Simulation summary

PBEsol predicts that the (11-20) face of millerite (NiS) in R3m (t_film = 9.4 Å) has a surface energy of 0.83 J/m².

PBE predicts that YScGa4N6 in Cm has a shear modulus (Hill average) of 63.09 GPa and a Young's modulus (Hill average) of 166.1 GPa.

WC gives the point defect N_S (q = 0) in ZnCdC4N4S4 in I-4 (supercell of 28 atoms) a net spin moment of the cell of 1 μB and a largest spin moment on one atom of 0.193 μB.

When GaS (beta-GaS, hexagonal layered, P63/mmc) is measured, the band gap is 2.44 eV (few layers, 10.3 nm, spectroscopic imaging ellipsometry). PBE+D3(BJ) predicts that a sheet of GaS in P63mc (2 layers) has a calculated band gap of 2.07 eV.

LDA (VWN) predicts that LiNa7O4 in P-43m (remark: doubtful) has a hole mass (harmonic mean over directions) of 1.296 m_e.

PBEsol gives GaCsS2-mC16 an elastic Debye temperature of 156.4 K.

PBE0+D3(BJ)-ATM predicts that a sheet of Cu2SO4 in Fddd (3 layers) has a calculated band gap of 3.97 eV.

vdW-DF-cx predicts that a (010) film of NbMn (about 11 Å thick ({110} on the underlying cubic axes), with Cr for the outermost Mn) has a density of states within about 0.2 eV of the Fermi level of 1.088 states/eV per atom, a spin polarisation near the Fermi level of 13.35 % and a largest spin moment on one atom of 1.477 μB.